compound, symmetry, system, expt., method, remark, result
yttrium niobate (YNbO4), I4_1/amd, -, "YNbO4 (C2/c): band gap = 4.1 eV (powder, absorption edge and luminescence excitation)", DFT-HSE06, -, theoretical band gap Eg 5.69 eV
Cs2PbFeI5F, Cm, -, -, r2SCAN+U, -, ΔHf -1.33 eV atom⁻¹
Cr6Co3NiSi2C2, R-3m, -, -, DFT-r2SCAN, -, incompressibility 226 GPa
Ti2CuZn3 (10-10), P6_3/mmc, -, -, DFT-r2SCAN, -, surface energy per unit area 1.72 J/m2
TaMn3C, Pm-3m, -, -, DFT-r2SCAN, -, shear modulus 123 GPa; Young's modulus E 308 GPa
Ta3W, P4/mmm, -, -, DFT-r2SCAN, -, mass density 17.29 g/cm3; decomposition energy ΔEd (compound minus competing phases) 8 meV/atom; cohesive energy 8.01 eV atom⁻¹; DOS at the Fermi level 0.96 per eV per atom
SrYAlTiO6, Pc, -, -, DFT-r2SCAN, -, shear modulus 110 GPa; Young's modulus E 279 GPa
BaFeSn, P-1, -, -, DFT-r2SCAN, the magnetic order is undecided, largest atom-resolved magnetic moment 2.96 Bohr magnetons; Js 0.35 T; abs((N_↑ − N_↓)/(N_↑ + N_↓)) at EF 28 %
Mn(O2)(OH)2·4H2O, C2/c, -, -, HSE06+D3, -, theoretical min. direct gap 3.04 eV; mass density 1.95 g/cm3
ferric titanate (Fe2TiO5), C2/m, -, -, r2SCAN+U, -, energetic preference for ferromagnetism over the lowest-lying alternative ordering -182 meV per magnetic atom
LiBiO2, Fdd2, -, -, optB86b-vdW, -, total magnetic moment per atom 0.00 μB per atom
V3Cr2GaSn2, I4/m, "double counting: fixed, bands: pbesol, kelvin: 600", -, "PBEsol+DMFT at 600 K with a fixed double counting, paramagnetic", -, DMFT bandgap Eg in the PM phase 0.0 eV; maximum single-axis long-lived local moment of the paramagnetic phase from DMFT 2.76 Bohr magnetons; largest equal-time local moment along one axis in DMFT 3.30 Bohr magnetons
CoMnO4, I41md, -, -, DFT-r2SCAN, -, shear modulus 98 GPa; Young's modulus E 261 GPa
V4HO4(PO4), P4/n, -, -, r2SCAN+U, -, mass density 3.65 g/cm3
magnesium hexafluorosilicate (MgSiF6), R-3, "gap: HSE06, wavelength: 157, thickness: 500", -, "r2SCAN with independent particles and HSE06's gap, at 157 nm", -, real part of the refractive index at 157 nm (provided the direct gap exceeds the photon energy) 1.42; double refraction at 157 nm (if that is longer than the direct-gap wavelength) 0.001
CuNiCoFeO4, P2_1/m, -, -, r2SCAN+U, -, largest atom-resolved magnetic moment 3.86 Bohr magnetons; energetic preference for ferromagnetism over the lowest-lying alternative ordering -66 meV per magnetic atom
Co6Ga5Ge, Cmmm, -, -, DFT-r2SCAN, -, spin-spiral energy gain over the lowest collinear state 0.0 meV per magnetic atom; deviation from collinearity of the nearest mutually rotated spins in the spin spiral 0.00 degrees; spin-spiral rotation angle per unit length 0 ° per nm
La2In3N5, Cmc2_1, -, -, DFT-r2SCAN, -, mass density 6.77 g/cm3; decomposition energy ΔEd (compound minus competing phases) 19 meV/atom; cohesive energy 4.55 eV atom⁻¹
Zn2OS, P21, -, -, r2SCAN+rVV10, -, theoretical min. direct gap 1.00 eV
CuNbO2(CO3), Pccn, -, -, DFT-r2SCAN, -, average volume per atom 11.7 Å3/atom
RbSiB3, R-3m, -, -, DFT-r2SCAN, -, ΔHf 0.00 eV atom⁻¹
MgTi2CN2, P-3m1, "double counting: fixed, bands: r2scan, kelvin: 600", -, "r2SCAN+DMFT at 600 K with a fixed double counting, paramagnetic", -, DMFT bandgap Eg in the PM phase 0.0 eV; m*/m_band (DMFT) 1.05; maximum single-axis long-lived local moment of the paramagnetic phase from DMFT 0.00 Bohr magnetons
VCo8Al7, Pm-3m, -, -, DFT-r2SCAN, -, average volume per atom 11.5 Å3/atom
monoclinic gallium telluride, C2/m, -, "formation enthalpy = -78.8 kJ/mol, or -0.40835 eV/atom (298 K, calorimetry)", DFT-r2SCAN, -, ΔHf -0.45 eV atom⁻¹